| compound | symmetry | system | lab value | theory | calculated smallest direct gap [eV] |
|---|---|---|---|---|---|
| MgZn6O7 | Imm2, no. 44 | - | - | GGA-PBE | 0.881 |
| wurtzite AlP | P63mc | - | AlP (cubic, F-43m): smallest direct gap 3.6 eV (4.2 K, at Γ point) | r²SCAN+D3(BJ) | 2.957 |
| InGaAlN3 | P3m1, no. 156 | -2.25% biaxial strain parallel to (0001) | - | GW (G₀W₀@PBE) | 1.483 |
| α-quartz SiO2 | P3_221, no. 154 | - | SiO2 (P42/mnm): optical gap 8.75 eV (single crystal, 290 K, optical absorption threshold) | GGA-PBE | 6.001 |
| Cd2Hg2S3Se | R3m | - | - | r²SCAN+rVV10 | 0.283 |
| Cd5ZnSSe5 | Pm, no. 6 | +3.6% strain along the [010] axis, no transverse cell relaxation | - | HSE06@PBE | 1.222 |
| WMoTe4 | P-6m2, no. 187 | - | - | GW (G₀W₀@PBE) | 1.198 |
| B6N5P | R32, no. 155 | - | - | rev-vdW-DF2 | 1.905 |
| BaPb2Sn3O9 | P4/mmm, no. 123 | +3% uniaxial deformation along [110] | - | r²SCAN+rVV10 | 2.155 |
| 10H-ZnS | P63mc | +1% biaxial strain in the (0001) plane | unstrained ZnS (zinc blende, F-43m): band gap 3.68 eV (direct, bulk) | HSE06@PBE | 3.292 |
| LaPb2TaO6 | C2/m, no. 12 | under biaxial strain of +2.4% in the (001) plane, other dimensions fixed | - | LAK | 2.650 |
| BiSbAs2O8 | Pm, no. 6 | +3% uniaxial deformation along [001] | - | LDA | 3.020 |
| MgHg2S2Se | P3m1, no. 156 | - | - | HSEsol | 0.679 |
| Al2PSb | P-4m2 | +3.6% shear strain between [110] and [001] | - | GGA-PBEsol | 0.457 |
| AgSbCl4 | C2/m, no. 12 | +3% biaxial strain parallel to (100) | - | r²SCAN+D3(BJ) | 1.768 |
| cubic antiperovskite Sr3NBi | - | - | optical gap 0.89 eV (at an unstated temperature, by diffuse reflectance, on a powder) | HSE | 0.895 |